First-principles data

Formula & Space group & Case & Functional & Remark & Result & experiment \\
\hline
wurtzite GaAs & P63mc & - & v2-sregTM & - & average electron effective mass 0.05 mₑ & GaAs (phase not stated): electron mass 0.067 m_e (isotropic) \\
ZnTiBr6 & Fm-3m & - & PET-MAD-S 1.6 (machine-learned potential) & - & longitudinal wave velocity of the polycrystalline aggregate 3.799 km s⁻¹; transverse sound velocity v$_t$ of the polycrystalline aggregate 1.812 km s⁻¹; elastic Debye temperature θ$_D$ 188.8 K & - \\
PbO & P6$_3$mc & - & SevenNet-0 (machine-learned potential) & doubtful: it includes the strain energy of another functional's geometry & relative total energy (P4/nmm phase taken as zero) 174.6 meV atom⁻¹ & - \\
zinc blende AlAs & - & (001) biaxial strain, ε = -1% & HSE06@PBE & - & calculated E$_g$^dir 2.823 eV & unstrained AlAs (F-43m): smallest direct gap 3.01 eV (300 K) \\
C$_7$H$_{10}$O$_5$ & P2$_1$ & - & rVV10 & without LO-TO splitting & highest optical phonon frequency at Γ 3176 cm^-1 & - \\
MgSc$_2$O$_4$ & Cmce & - & SevenNet-l3i5 (machine-learned potential) & without LO-TO splitting & highest optical phonon frequency at Γ 668 cm^-1 & - \\
SrGaSiH & P3m1 & - & rev-vdW-DF2 & - & V/N 19 Å3/atom & volume 19.00 Å³/atom (diffraction) \\
HfVMoGa4 & I-4m2 & - & r²SCAN+SOC & - & calculated bandgap energy 0.0 eV & - \\
ZrB$_{12}$ & Fm$\bar{3}$m & (111) biaxial strain, ε = -1.2% & HSE & - & V/N 8 Å3/atom & unstrained ZrB12 (Fm-3m): volume 7.81 Å³/atom (140 K, diffraction) \\
TiV$_2$Mn & Fm$\bar{3}$m & - & DFT-LDA & - & bulk modulus K 213 GPa & - \\
GaB3N3As & P3m1 & - & MS2 & - & mean density of states in a window of roughly ±0.2 eV centred on E$_F$ 0.049 states/eV per atom & - \\
NbIr$_2$ & C2/m & - & GGA-PBEsol & - & elastic Debye temperature θ$_D$ 359.5 K & - \\
Al7P2As3Bi2 & R3m & -0.8% biaxial strain in the (0001) plane & SG4 & - & mean density of states in a window of roughly ±0.4 eV centred on E$_F$ 0.110 states/eV per atom; strain-induced change in total energy 1.340 meV atom⁻¹; average in-plane stress (tensile positive) -1.022 GPa & - \\
K$_2$TeF$_2$Cl$_4$ & I4/mmm & - & MN15-L & - & calculated bandgap energy 3.0 eV & - \\
BaBi$_2$HfO$_6$ & R3 & - & HSE & - & ρ 8.444 g cm⁻³; mean nearest-neighbour distance 2.181 Å; a 6.073 Å; length of lattice vector c 15.33 Å; Ba-site bond length averaged over the 6 nearest neighbours 2.681 Å & - \\
Fe$_2$CoGe & P4/mmm & - & r²SCAN & doubtful & lowest optical-branch frequency at the BZ center (negative for an imaginary mode) 162.0 cm^-1 & - \\
GeSi$_{12}$C & R3m & - & GGA-PBEsol & - & V/N 19 Å3/atom & - \\
Y$_5$AgSe$_8$ & I$\bar{4}$ & strained +2.25% in shear between [001] and [100] & HSE12s & - & calculated E$_g$^dir 2.585 eV; median optical transition energy E$_{med}$ 5.293 eV & - \\
Co$_4$Pt$_5$Zn & P4/mmm & - & GGA-PBEsol & - & ΔH$_f$ -0.2 eV atom⁻¹ & - \\
Sc$_6$Bi$_2$SbSe$_3$ & C2/m & - & r²SCAN & - & V/N 23 Å3/atom & - \\
LaSrO$_2$Br & I4mm & - & TASK & - & m$_h$* (harmonic average over directions) 2.945 mₑ & - \\
ScCuS$_2$O$_8$ & C2/m & - & r²SCAN & - & median optical transition energy E$_{med}$ 10.88 eV & - \\
Ag$_2$CuAu$_9$ & C2/m & +1.5% (100) biaxial strain, out-of-plane dimension fixed & HSE & - & mean density of states in a window of roughly ±0.4 eV centred on E$_F$ 0.226 states/eV per atom; strain-induced change in total energy 6.729 meV atom⁻¹; average in-plane stress (tensile positive) 3.975 GPa & - \\
PdSnS2Te & C2/m & - & OFR2 & doubtful: it includes the strain energy of another functional's geometry & ΔH$_f$ -0.4 eV atom⁻¹ & - \\